DFT results

RbZnAs (P-6m2) by MACE-MPA-0 (machine-learned potential) → incompressibility 30 GPa
SrMg2N2 (P-3m1), -1% biaxial strain in the (0001) plane by r²SCAN0 → calculated energy gap 4.04 eV
marcasite FeTe$_{2}$ (Pnnm) by PET-OMAD-S (machine-learned potential) → G$_{Hill}$ 66.22 GPa, Young's modulus (Voigt–Reuss–Hill average) 163.6 GPa, ν$_{VRH}$ 0.235, polycrystalline longitudinal sound velocity 4.785 km s⁻¹, S-wave velocity of the polycrystalline material 2.816 km s⁻¹, Debye characteristic temperature from elastic data 338.9 K
ordered Sn$_{0.5}$Ge$_{0.5}$ (Pmma), under 4 GPa pressure by WC → calculated energy gap 0.00 eV
CuLu3Sb2Te2 (P-4m2) by WC → calculated direct band gap 0.995 eV
Au$_{6}$AgPd (Cmmm), in the Au$_{6}$LiAg lattice by PBEsol (remark: without LO-TO splitting) → top zone-centre optical mode 176 cm⁻¹
Sb$_{2}$Te$_{3}$ (Pnma) by rVV10 → V/N 35.0 Å^3/atom [observed: Sb2Te3 (R-3m): volume 31.97 Å³/atom (302 K, diffraction)]
VFeO$_{3}$ (R3) by SevenNet-0 (machine-learned potential) → V/N 10.6 Å^3/atom
Al5N2P2Sb (R3m) by PBEsol → lowest optical phonon frequency at Γ (imaginary shown as negative) 40.77 cm⁻¹
Sr$_{2}$AgAu$_{3}$Al$_{6}$ (P-6m2) by r2SCAN → crystal density 7.177 g/cm^3, mean nearest-neighbour distance 2.796 Å, unit cell dimension a 5.653 Å, cell length c 8.659 Å, average distance between Ag and its 6 nearest neighbours 2.725 Å, average distance between Au and its 6 nearest neighbours 2.706 Å
ordered AlP$_{0.75}$As$_{0.25}$ (Amm2), -3% (010) biaxial strain by SCAN0 → calculated direct band gap 2.520 eV
Ir$_{2}$B$_{3}$ (P6$_{3}$/mmc) by HSE06 → lowest optical phonon frequency at Γ (imaginary shown as negative) 78.18 cm⁻¹
Al3BP4 (Pmm2) by PET-MAD-S 1.6 (machine-learned potential) → formation enthalpy -0.51 eV atom⁻¹
CrPdFeNi3 (R3m) by AM05 (remark: not the ground state) → net magnetic moment μ 1.28 μB per atom
LuSc3In4 (I4/mmm) by LDA → near-Fermi-level density of states (DOS, window half-width ≈ 0.2 eV) 0.933 states/eV per atom
CaCuAl (P-62m) by PBEsol → near-Fermi-level density of states (DOS, window half-width ≈ 0.2 eV) 0.564 states/eV per atom, G$_{Hill}$ 35.60 GPa, Young's modulus (Voigt–Reuss–Hill average) 89.68 GPa, second-order elastic constant C$_{11}$ 102.7 GPa, second-order elastic constant C$_{12}$ 36.20 GPa, second-order elastic constant C$_{13}$ 44.91 GPa
AgAlO2 (P63/mmc), +1% uniaxial strain along [0001] by PET-OMAD-S (machine-learned potential) → energy difference ΔE with respect to the unstrained lattice 1.482 meV per atom, uniaxial stress (+ tensile, − compressive) 4.336 GPa
RbLiCdS$_{2}$ (P3m1) by PET-MAD-S 1.6 (machine-learned potential) → G$_{Hill}$ 19.81 GPa, Young's modulus (Voigt–Reuss–Hill average) 50.02 GPa, second-order elastic constant C$_{11}$ 62.14 GPa, second-order elastic constant C$_{12}$ 23.61 GPa, second-order elastic constant C$_{13}$ 20.85 GPa, second-order elastic constant C$_{33}$ 61.51 GPa
CrIrTe (Cmcm), sheared by +3.6% between the [010] and [001] axes by rVV10 (remark: without LO-TO splitting) → top zone-centre optical mode 323 cm⁻¹
BeZn$_{3}$S$_{4}$ (P-43m) by PBEsol → V/N 17.9 Å^3/atom
ordered Mg$_{0.8}$Zn$_{0.2}$O (R-3m), under 6 GPa pressure by r2SCAN → unit cell dimension a 2.947 Å, cell length c 36.07 Å, crystal density 4.453 g/cm^3, mean nearest-neighbour distance 2.077 Å, minimum distance from O to its nearest neighbors 2.065 Å, longest O–neighbour distance in the first coordination sphere 2.114 Å
Be$_{3}$Zn$_{3}$S$_{5}$Se (P3m1), +2% (0001) biaxial strain, out-of-plane dimension fixed by r²SCAN+D3(BJ) → mean clamped-ion dielectric constant 5.274, static refractive index n(0) averaged over directions 2.296, double refraction (n$_{e}$ − n$_{o}$) 0.010
Lu$_{2}$AsPO$_{8}$ (I-4m2) by r2SCAN → incompressibility 157 GPa
MoPdZn$_{2}$ (P4/mmm), in the NbPdZn$_{2}$ lattice by r2SCAN → near-Fermi-level density of states (DOS, window half-width ≈ 0.2 eV) 0.538 states/eV per atom, mean Fermi speed 4.760 10⁵ m/s, directionally averaged bare plasma frequency 5.262 eV, free-carrier plasma energy in the ab plane 5.724 eV, c-axis Drude plasma frequency 4.187 eV, (ρλ)_avg over directions 10.24 10⁻¹⁶ Ω m²
LiVCoAl (F-43m), +2.4% (001) biaxial strain by PBEsol → lowest optical phonon frequency at Γ (imaginary shown as negative) 220.3 cm⁻¹
ordered AlP$_{0.25}$As$_{0.25}$Sb$_{0.5}$ (R3m) by PET-MAD-S 1.6 (machine-learned potential) → second-order elastic constant C$_{44}$ 31.67 GPa, ν$_{VRH}$ 0.265, empirical Vickers hardness estimate 5.114 GPa, polycrystalline longitudinal sound velocity 5.327 km s⁻¹, S-wave velocity of the polycrystalline material 3.014 km s⁻¹, Debye characteristic temperature from elastic data 339.2 K
Pb2SnSTeSe (Imm2) by PBEsol (remark: doubtful: it relaxed to a cell whose proportions differ from the given one's by over 8%) → V/N 28.5 Å^3/atom
YInSTe (R3m) by rMGGAC (remark: doubtful) → CBM effective mass 1.14 m0
TaWCr$_{2}$ (Fm-3m) by HSE06 → calculated energy gap 0.00 eV
Sr$_{2}$ScO$_{3}$Cl (P4/nmm), [110] axis strained by +3%, remaining dimensions unchanged by HSE06+BSE → BSE refractive index at 589 nm 2.016
Ca3Ag2Ge (P4/mmm) by PBEsol → electron-phonon resistivity at 300 K 18.6 μΩ-cm
In3Ga2As2Bi3 (R3m) by r²SCAN+SOC (remark: doubtful: it includes the strain energy of another functional's geometry) → formation enthalpy -0.14 eV atom⁻¹